- Hg2As3P [Cm]: r²SCAN+rVV10 (remark: without scattering by electrons; metallic, and in good metals electrons carry most of the heat; the lattice part leaves out scattering by electrons, so may be too high) lattice thermal conductivity κ_a at 300 K from r2SCAN BTE calculations 3.56 W/mK, BTE-calculated b-direction phonon thermal conductivity κ_ph at 300 K in r2SCAN 7.47 W/mK, c-axis lattice thermal conductivity at 300 K from the Boltzmann transport equation with r2SCAN 9.51 W/mK, Tr(κ_L)/3 of the isotopically pure material at 300 K (BTE, r2SCAN functional) 6.13 W/mK, phonon thermal conductivity κ_ph in the direction where it is highest, from the Boltzmann equation with r2SCAN at 300 K 9.52 W/mK
- SnGaZnAs3 [P222_1]: r²SCAN+rVV10 lattice thermal conductivity κ_a at 300 K from r2SCAN BTE calculations 17.95 W/mK, BTE-calculated b-direction phonon thermal conductivity κ_ph at 300 K in r2SCAN 14.50 W/mK, c-axis lattice thermal conductivity at 300 K from the Boltzmann transport equation with r2SCAN 17.53 W/mK, cutoff MFP giving half of the total lattice thermal conductivity at 300 K by the BTE with the r2SCAN meta-GGA 332.3 nm, Tr(κ_L)/3 of the isotopically pure material at 300 K (BTE, r2SCAN functional) 17.12 W/mK, four-phonon scattering rate of heat-carrying phonons normalized to their total rate at 300 K (Boltzmann equation, r2SCAN functional) 12.0 %
- LiGe2SbTe4 [R3m], (01-15) surface: r²SCAN+rVV10 surface energy 0.39 J m-2
- Au3Si4P4H [P63mc]: DFT-r2SCAN rigidity modulus 30 GPa, E 77 GPa
- delafossite AgScO2 [R-3m]: DFT-HSE06 theoretical minimum direct band gap 4.15 eV, theoretical band gap in the presence of spin-orbit coupling 3.51 eV [measured: optical gap 3.8 eV (powder, diffuse reflectance)]
- SiO2 (silicon dioxide) [Cc]: DFT-r2SCAN average volume per atom 15.0 A^3/atom [measured: volume 14.74 Å³/atom (diffraction)]
- PdCl2 (palladium dichloride) [Pnnm]: DFT-HSE06 theoretical energy band gap 2.40 eV
- Cu2TiSe3 [Pmmn], temperature: 600, bands: hse06, carriers: holes, doping: 19: r²SCAN's bands fitted to HSE06's (with spin-orbit coupling) bandgap of the input band structure (HSE06 with SOC) 1.56 eV
- KIrSe2 [R-3m], (0001) surface: r²SCAN+rVV10 valence band maximum below the vacuum level 1.45 eV
- W2BaLi2O8 [C2/c], wavelength: 589: HSE06 with independent particles, at long wavelengths zero-frequency refractive index n(0) from HSE06 bands in the IPA 1.74, static-limit birefringence Δn(0) at the HSE06 independent-particle level 0.044
- V3AlB8 [P-6m2]: DFT-r2SCAN density ρ 4.37 g/cm3, energy above the convex hull of competing phases 67 meV/atom, cohesive energy E_c 6.12 eV atom⁻¹, DOS(E_F) 0.34 per eV per atom
- Pb3W2O9 [R-3m]: r²SCANh enthalpy of formation -1.86 eV atom⁻¹
- NiWB2O7 [P1]: r²SCAN+U bulk modulus B_0 219 GPa
- Ir2TiHfLi2GeSi [P-4m2], temperature: 900, bands: hse06, carriers: holes, doping: 19: r²SCAN's bands fitted to HSE06's (with spin-orbit coupling) bandgap of the input band structure (HSE06 with SOC) 1.77 eV
- Sc2ReRu [Fm-3m], (100) surface: DFT-r2SCAN surface energy 1.48 J m-2
- AuPt2O6 [P4_2/mnm]: r²SCAN, intrinsic part, bands filled at 300 K σ_SH (r2SCAN) 72 ħ/e S/cm, r²SCAN intrinsic SHC for a spin current polarized along its flow direction 129 ħ/e S/cm
- Ti2CoNdPbSrO9 [P3c1]: DFT-HSE06 (remark: 4f levels left out) theoretical energy band gap 3.35 eV
- Au3Pt [I4/mmm]: DFT-r2SCAN average volume per atom 16.9 A^3/atom
- K2Se2 [P-62m]: r²SCAN+rVV10 theoretical Kane parameter E_p for the transition across the lowest direct bandgap 0.11 eV
- GeSb4Te4 [P-3m1]: r²SCAN+D4 enthalpy of formation -0.07 eV atom⁻¹
- Al6Ba4O13 [P6_3mc]: an optimally tuned hybrid (PBE-based, with a spin-orbit correction) theoretical E_g^dir − E_g (optimally tuned hybrid) 0.00 eV
- SiAs2S4 [C2]: DD-r²SCANH with spin-orbit coupling theoretical energy band gap 2.68 eV
- C15 Os2La [Fd-3m]: DFT-r2SCAN Fermi velocity 3.48 10⁵ m/s
- Pr23Os7Tl4 [P63mc]: DFT-PBEsol average volume per atom 28.3 A^3/atom